DFT results

Q: What does r2SCAN give for BiAu2LiCl6 (R-3)?
A: The atomic volume is 24.5 Å^3/atom.

Task: estimate the PBEsol result for ZrCaN2 (P4/nmm).
Answer: atomic volume 15.8 Å^3/atom

Task: estimate the LDA result for ZrSnPt3Se10 (P3m1) (at 1.5 GPa).
Answer: atomic volume 20.7 Å^3/atom

Experiment gives unstrained CaMoO4 (I41/a) a volume of 12.99 Å³/atom (298 K, diffraction).
Task: estimate the PBEsol result for scheelite-type CaMoO4 (I41/a) (+1.5% uniaxial strain along [110]).
Answer: atomic volume 12.8 Å^3/atom